First-principles data

Within MACE-MPA-0 (machine-learned potential), orthorhombic SbVO4 (Cmc2_1, orthorhombic) is found to have an average volume per atom of 14.7 Å3/atom.
Ca4Ag16BiSb3 (P-43m) was studied in OFR2, where its average volume per atom equals 20.5 Å3/atom.
hexagonal VIr3 (P6_3/mmc, hexagonal) was studied in AM05, where its average volume per atom equals 13.5 Å3/atom. Experimentally, VIr3 (Pm-3m) has a volume of 13.85 Å³/atom (diffraction).
Within PBEsol, trigonal PtNi3Cu2Al4 (P3m1, trigonal) is found to have an average volume per atom of 13.6 Å3/atom.
orthorhombic Ta5MoPt10 (Immm, orthorhombic) was studied in r²SCAN, where its average volume per atom equals 15.8 Å3/atom.
Zr2Se (Cmcm) was studied in PET-OMAD-S (machine-learned potential), where its average volume per atom equals 21.1 Å3/atom. When Zr2Se (Pnnm) is measured, the volume is 19.98 Å³/atom (diffraction).
Within SevenNet-0 (machine-learned potential), ZnGaSnSb3 (Imm2) is found to have an average volume per atom of 32.0 Å3/atom.
tetragonal Ti2NbSi2 (P4/mbm, tetragonal) was studied in PET-MAD-S 1.6 (machine-learned potential), where its average volume per atom equals 15.3 Å3/atom.
cubic VPdNi4 (F-43m, cubic) was studied in PBEsol, where its average volume per atom equals 11.5 Å3/atom.
Within r²SCAN, cubic Ag3AsO4 (silver arsenate) (P-43n, cubic) is found to have an average volume per atom of 14.5 Å3/atom. Experimentally, it has a volume of 14.31 Å³/atom (diffraction).
Ca2AlTaO6 (P21/c) was studied in r2SCAN+rVV10, where its average volume per atom equals 11.0 Å3/atom.
monoclinic RbKScSbTe4 (P2/m, monoclinic) was studied in LDA, where its average volume per atom equals 33.0 Å3/atom.